Calculated properties

At the DFT-LDA level, B1 magnesium selenide shows a mean atomic volume of 19.6 Å³ per atom. In the lab, CuAu (P4/mmm) shows a volume of 14.39 Å³/atom (diffraction). At the DFT (PBEsol) level, tetra-auricupride (CuAu) shows a mean atomic volume of 14.2 Å³ per atom. According to DFT (PBEsol), LiAu in P6<sub>3</sub>/mmc, hexagonal has a mean atomic volume of 18.1 Å³ per atom. At the DFT (PBEsol) level, ScYP<sub>2</sub>O<sub>8</sub> in I-4m2, tetragonal shows a mean atomic volume of 11.2 Å³ per atom. Experimentally, KI (Fm-3m) has a volume of 44.09 Å³/atom (diffraction). According to DFT (PBE), NaCl-type potassium iodide has a mean atomic volume of 46.2 Å³ per atom. According to DFT (PBE), AlBAs2 in P-4m2 has a mean atomic volume of 18.5 Å³ per atom. In the lab, GaAs (F-43m) shows a volume of 22.59 Å³/atom (diffraction). At the GFN1-xTB (tight binding) level, zinc-blende gallium arsenide shows a mean atomic volume of 24.1 Å³ per atom. At the DFT (PBEsol) level, AlGa<sub>2</sub>N<sub>3</sub> in P3m1, trigonal (+3% biaxial strain in the (0001) plane) shows a mean atomic volume of 11.6 Å³ per atom. Experimentally, ZnO (P63mc) at ambient pressure has a volume of 11.90 Å³/atom (298 K, diffraction). At the CHGNet 0.3.0 (machine-learned potential) level, B3 zinc oxide (at 6 GPa) shows a mean atomic volume of 11.9 Å³ per atom. At the DFT (PBEsol) level, ordered In<sub>0.5</sub>Ga<sub>0.5</sub>O in R-3m, rhombohedral shows a mean atomic volume of 12.7 Å³ per atom. Experimentally, LuBi2O4Cl (P4/mmm) has a volume of 16.18 Å³/atom (diffraction). At the revTPSS level, LuBi2O4Cl in P4/mmm (remark: doubtful: the result may have an error that comes from the set-up or the analysis) shows a mean atomic volume of 15.6 Å³ per atom. According to SCAN, ordered K<sub>0.75</sub>Li<sub>0.25</sub> in Fm-3m, cubic has a mean atomic volume of 56.9 Å³ per atom. As measured, unstrained K2Te (Fm-3m) has a volume of 45.15 Å³/atom (diffraction). According to r2SCAN meta-GGA, antifluorite potassium telluride (+2% uniaxial strain along [001]) has a mean atomic volume of 46.1 Å³ per atom. As measured, unstrained AlAs (F-43m) has a volume of 22.67 Å³/atom (diffraction). According to DFT-LDA, zinc-blende aluminum arsenide in F-43m, cubic (+1.5% uniaxial strain along [001]) has a mean atomic volume of 22.4 Å³ per atom. Measurements on BN (F-43m) at ambient pressure find a volume of 5.91 Å³/atom (diffraction). According to PBE+D3(BJ), w-boron nitride in P6<sub>3</sub>mc, hexagonal (at 16 GPa) has a mean atomic volume of 5.7 Å³ per atom. Measurements on AgTi (P4/mmm) find a volume of 17.17 Å³/atom (diffraction). At the revPBE level, B11 AgTi shows a mean atomic volume of 18.0 Å³ per atom. According to PET-OMAD-S (machine-learned potential), bismuth oxysulfide in P-3m1, trigonal has a mean atomic volume of 18.1 Å³ per atom. According to LAK, PbMg<sub>4</sub>Si in P4/mmm, tetragonal has a mean atomic volume of 24.2 Å³ per atom. In experiments on ZnTe (F-43m), the volume is 28.22 Å³/atom (diffraction). According to DFT (PBEsol), zinc telluride in P6<sub>3</sub>/mmc, hexagonal has a mean atomic volume of 22.9 Å³ per atom. At the PET-OMAD-S (machine-learned potential) level, Sn<sub>4</sub>Ni<sub>4</sub>Ti<sub>3</sub>Zr in P-43m, cubic shows a mean atomic volume of 17.3 Å³ per atom. At the r2SCAN meta-GGA level, YP<sub>6</sub> in Pm-3m, cubic shows a mean atomic volume of 25.5 Å³ per atom. Measurements on Na2Se (Fm-3m) find a volume of 26.31 Å³/atom (diffraction). At the DFT (PBE) level, antifluorite sodium selenide in Fm-3m, cubic shows a mean atomic volume of 26.8 Å³ per atom. Experiment gives MoP (P-6m2) at ambient pressure a volume of 14.35 Å³/atom (diffraction). At the AM05 level, MoP in P-6m2 (at 2 GPa) shows a mean atomic volume of 13.9 Å³ per atom. Experimentally, La2S3 (Pnma) has a volume of 25.78 Å³/atom (diffraction). At the PET-OMAD-S (machine-learned potential) level, lanthanum sulfide in P-3m1, trigonal shows a mean atomic volume of 26.1 Å³ per atom. In experiments on unstrained ZnS (P63mc), the volume is 19.81 Å³/atom (diffraction). According to PET-OMat-S (machine-learned potential), wurtzite ZnS in P63mc (+0.75% biaxial strain in the (0001) plane) has a mean atomic volume of 20.4 Å³ per atom. At the MS2 level, GaBAs<sub>2</sub> in P-4m2, tetragonal (+1% biaxial strain in the (001) plane) shows a mean atomic volume of 18.0 Å³ per atom. In experiments on Ti (P63/mmc) at ambient pressure, the volume is 17.64 Å³/atom (diffraction). At the MEAM (force field) level, alpha-titanium in P6<sub>3</sub>/mmc, hexagonal (at 3 GPa) shows a mean atomic volume of 17.2 Å³ per atom. According to BLYP+D3, Al<sub>2</sub>GaP<sub>2</sub>As in I-4m2, tetragonal has a mean atomic volume of 22.2 Å³ per atom. According to r2SCAN meta-GGA, Ru<sub>5</sub>Mo in P-6m2, hexagonal has a mean atomic volume of 13.8 Å³ per atom. According to r2SCAN meta-GGA, ZrHf<sub>2</sub>C<sub>3</sub> in P-3m1, trigonal has a mean atomic volume of 12.7 Å³ per atom. Measurements on Pt (Fm-3m) find a volume of 15.09 Å³/atom (diffraction). At the GFN1-xTB (tight binding) level, platinum in Fm-3m, cubic shows a mean atomic volume of 17.3 Å³ per atom. At the WC level, GaAuPdSb in P3m1, trigonal shows a mean atomic volume of 19.9 Å³ per atom.